DFT results

Crystal, Space group, System, Theory, Remark, Result, measured
TiSTe, #186, at the lattice parameters of MoSTe, GGA-PBE, -, calculated energy band gap 0.00 eV, -
Al3BN4, #8, -, PET-OMat-S (machine-learned potential), -, volume 9.5 Å^3/atom, -
PbFe2SnO6, P4/mmm, -, SevenNet-0 (machine-learned potential), without LO-TO splitting, ω_max(Γ) 545 cm⁻¹, -
hexagonal delafossite ScCuO2, -, under biaxial strain of -0.8% in the (0001) plane, GGA-PBE, -, lattice constant a 3.223 Å; lattice constant c 11.51 Å; mass density 4.505 g cm⁻³; mean nearest-neighbour distance 1.916 Å; minimum distance from Sc to its nearest neighbors 2.128 Å; longest Sc–X distance (X = first-shell neighbor) 2.128 Å, "unstrained ScCuO2 (P63/mmc): a = 3.217, c = 11.405 Å (200 K, diffraction)"
AlTaO4, Cmc21, "+3% uniaxial strain along [001], other dimensions held", DFT-LDA, doubtful, hole effective mass (harmonic mean over directions) 1.443 m_e, -
GdCu5Sn, #62, -, PBE+U, -, E_f -0.24 eV per atom, -
hexagonal close-packed Al, -, initial structure: hcp, LAK, -, D(E) averaged from about 0.2 eV below to about 0.2 eV above E_F 0.382 states/eV per atom; Fermi-surface average of v_F 15.17 10⁵ m/s; structural energy difference ΔE relative to the fcc phase 38.13 meV per atom, -
BiSbSe3, -, 2D form, r²SCAN, -, calculated energy band gap 0.91 eV, -
ordered CdSn0.5Ge0.5O3, #146, at p = 16 GPa, WC, -, calculated smallest direct gap 1.268 eV, -
ordered Cd0.5Zn0.5Se, #160, -, TASK, -, calculated energy band gap 2.17 eV, "Cd0.5Zn0.5Se (alloy, F-43m): band gap = 2.1 eV (experimental value quoted from Adachi's 2009 compilation)"
SrAlGeH, #156, -, GGA-PBE, -, volume 19.8 Å^3/atom, -
SnGe2N4, R3m, -, PET-OMAD-S (machine-learned potential), -, frequency of the lowest Γ-point optical mode (negative values denote imaginary frequencies) 124.5 cm⁻¹, -